DFT results

* LiYPdSn intermetallic in F-43m: GGA-PBEsol c44 69.19 GPa, Poisson's ratio (Hill) 0.261, longitudinal sound velocity vl (polycrystalline) 4.725 km/s, aggregate shear-wave velocity VS 2.687 km/s, Debye temperature from elastic constants 336.9 K
* stannite Cu2CdSnS4 in I-42m, under uniaxial strain of -1.2% in the [001] direction: GGA-PBEsol average volume per atom 20.6 Å3/atom
* CrB-type ScSi in Cmcm, under uniaxial strain of -2% in the [010] direction: DFT-LDA electronic density of states near the Fermi level (within about 0.2 eV) 0.506 states/eV per atom, ⟨vF⟩ 4.351 10⁵ m/s, ΔE vs. the undeformed cell 5.754 meV per atom, uniaxial stress (+ tensile, − compressive) -5.490 GPa
* NbRhPtZn in I-4m2: r²SCAN+SOC E_f -0.63 eV atom⁻¹
* vanadium molybdenum germanide VMoGe4 in C2/m: r²SCAN mass density 8.197 g cm⁻³, ⟨dNN⟩ 2.654 Å, lattice constant a 8.827 Å, b lattice parameter 3.292 Å, unit-cell edge length c 6.570 Å, interaxial angle β in the conventional cell 111.8 degrees
* Hf4AuC2As in P-6m2: r²SCAN E_f -0.97 eV atom⁻¹
* HSF in P212121: HSE06+BSE binding energy E_bind of the lowest momentum-direct exciton 1.086 eV, E_opt (first bright exciton) 2.626 eV, refractive index n at 589 nm with electron-hole interaction 2.301
* MgCdSc8Zr2 in I4/mmm, +1.6% biaxial strain in the (110) plane, other dimensions held: r²SCAN ⟨dNN⟩ 3.200 Å, shortest center-to-vertex distance in the Mg coordination polyhedron 3.169 Å, maximum first-shell Mg–neighbour separation r_max 3.290 Å
* In4Bi in P-3m1, -1.6% uniaxial strain along [1-100]: DFT-LDA electronic density of states near the Fermi level (within about 0.2 eV) 0.419 states/eV per atom, ΔE vs. the undeformed cell 0.509 meV per atom, uniaxial stress (+ tensile, − compressive) -0.391 GPa
* In4SnGeS2 in I-4: TPSS average volume per atom 30.2 Å3/atom
* VPd2 intermetallic in Immm, uniaxially strained by -2.4% along [001], zero transverse strain: DFT-LDA electronic density of states near the Fermi level (within about 0.2 eV) 0.840 states/eV per atom, ⟨vF⟩ 3.953 10⁵ m/s
* InBiS3 in Pnma: HSE computed E_gap 2.31 eV [expt.: InBiS3 (Pnma): band gap = 1.3 eV (film, 500 nm, optical absorption)]
* LaTaO4 in C2/m, on the lattice of LuTaO4: r²SCAN+D3(BJ)-ATM computed Eg^dir 4.542 eV
* AlB2-type VB2 in P6/mmm: r²SCAN (ρλ)_c 6.174 10⁻¹⁶ Ω m²
* AlIn2Se2P2 in C2/m: HSE (remark: without LO-TO splitting) highest optical phonon frequency at Γ 341 cm-1
* ordered Ga0.25Al0.75N in P3m1, under 20 GPa pressure: r²SCAN (remark: without LO-TO splitting) highest optical phonon frequency at Γ 909 cm-1
* ordered ZnSe0.8Te0.2 in Imm2: HSE computed E_gap 2.03 eV
* Y3AlGeO8 in Cm: r²SCAN (remark: without LO-TO splitting) highest optical phonon frequency at Γ 740 cm-1
* tantalum niobium nitride Ta5NbN6 in I4/mmm: HSE electronic density of states near the Fermi level (within about 0.4 eV) 0.419 states/eV per atom
* monoclinic Ga2S3 in Cc: GGA-PBEsol computed E_gap 1.76 eV [expt.: band gap = 3.2 eV]
* gallium tin antimonide GaSnSb in P-3m1, under uniaxial strain of -1.5% in the [1-100] direction: HSE average volume per atom 31.1 Å3/atom
* InAlB2P4 in Pmm2: HLE17 (remark: doubtful) reciprocal of the direction-averaged inverse hole effective mass 0.484 m_e
* ZrGa in P4/mmm: BEEF-vdW electronic density of states near the Fermi level (within about 0.2 eV) 0.678 states/eV per atom, ⟨vF⟩ 5.434 10⁵ m/s, unscreened plasma energy averaged over polarisation directions 5.750 eV, ħω_p,ab 6.229 eV, Drude plasma energy ħω_p along the c axis 4.644 eV, ⟨ρλ⟩ (orientational average) 9.463 10⁻¹⁶ Ω m²
* RbCdIrIBr3Cl2 in P1: r²SCAN average volume per atom 33.9 Å3/atom
* ordered Mg0.5Zn0.5O in P-4m2: HSE computed E_gap 3.68 eV [expt.: Mg0.5Zn0.5O (alloy): band gap = 4.5 eV (film)]
* hafnium germanide Hf2Ge in I4/mcm, under uniaxial strain of -0.5% in the [110] direction: r²SCAN lowest q = 0 optical phonon frequency ν_opt (minus sign if imaginary) 92.96 cm-1
* zirconium titanium hafnium oxide Zr2TiHfO8 in Imm2: HSE06+BSE binding energy E_bind of the lowest momentum-direct exciton 0.667 eV, refractive index n at 589 nm with electron-hole interaction 2.277
* HfSH2 in R-3m: r²SCAN+D3(BJ) lowest q = 0 optical phonon frequency ν_opt (minus sign if imaginary) 47.54 cm-1
* BaNiZn intermetallic in P63/mmc: MACE-MPA-0 (machine-learned potential) Hill-averaged shear modulus GH 15.88 GPa, Young's modulus (Voigt–Reuss–Hill average) 41.55 GPa, c11 60.34 GPa, c12 34.93 GPa, c13 23.92 GPa, c33 46.43 GPa
* aluminum vanadium oxide AlVO4 in Cmcm: r²SCAN average volume per atom 10.8 Å3/atom
* Mo3TeS2Se3 in Cm: DFT-LDA computed E_gap 0.69 eV
* InAl2NAs2 in P3m1: GGA-PBEsol (remark: without LO-TO splitting) highest optical phonon frequency at Γ 671 cm-1